At the LDA level, hexagonal SnAs (tin monoarsenide) (P6<sub>3</sub>/mmc, #194) shows a mean atomic volume of 23.2 Å³ per atom.
According to CAM-B3LYP, monoclinic Hf1 O8 Pb1 Sr4 (P2/m, #10) has a mean atomic volume of 15.3 Å³ per atom.
At the HSE06 level, monoclinic Ag1 Cl6 K1 Sb1 (C2, #5) shows a mean atomic volume of 31.7 Å³ per atom.
According to HSE06+D3(BJ), monoclinic Ga2 S4 Se1 (C2/m, #12) has a mean atomic volume of 21.0 Å³ per atom.
At the PBEsol level, orthorhombic tritantalum pentanitride (+2.25% biaxial strain in the (010) plane) shows a mean atomic volume of 13.0 Å³ per atom. Experiment gives unstrained Ta3N5 (Cmcm) a volume of 12.82 Å³/atom (diffraction).
According to PBEsol, orthorhombic SiC (carborundum) (Imm2, #44) has a mean atomic volume of 11.3 Å³ per atom. Experiment gives SiC (R3m) a volume of 10.33 Å³/atom (diffraction).
According to BEEF-vdW, monoclinic Al4 Hf1 N4 Zr1 (P2/m, #10) has a mean atomic volume of 11.7 Å³ per atom.
According to AM05, rhombohedral Al2 B2 Ga1 Sb5 (R3m, #160) (-1.5% uniaxial strain along [0001]) has a mean atomic volume of 24.3 Å³ per atom.
According to vdW-DF3-opt2, La2Si2O7 (C2/m) has a mean atomic volume of 14.7 Å³ per atom. Experiment gives La2Si2O7 (P-1) a volume of 13.17 Å³/atom (diffraction).
According to PBEsol, monoclinic Ge2 S1 Se1 Te2 (C2, #5) has a mean atomic volume of 28.9 Å³ per atom.
According to PET-OMat-S (machine-learned potential), tetragonal Fe1 Nb5 (P4/mmm, #123) has a mean atomic volume of 17.1 Å³ per atom.
According to HSE06, cubic Fe3 Ge1 (Pm-3m, #221) (+1.6% biaxial strain in the (001) plane) has a mean atomic volume of 12.9 Å³ per atom. In experiments on unstrained Fe3 Ge1 (P63/mmc), the volume is 12.21 Å³/atom (diffraction).
According to r2SCAN, Ni2Ge (Pmmn) has a mean atomic volume of 11.7 Å³ per atom.
At the PET-OMat-S (machine-learned potential) level, orthorhombic B2 Co1 Ir2 Sc1 (Cccm, #66) (-1% biaxial strain in the (010) plane) shows a mean atomic volume of 12.1 Å³ per atom.
According to LDA, YTeBr (Pmmn) has a mean atomic volume of 32.3 Å³ per atom.
According to PET-MAD-S 1.6 (machine-learned potential), alpha-ThSi2-type lanthanum digermanide has a mean atomic volume of 23.6 Å³ per atom.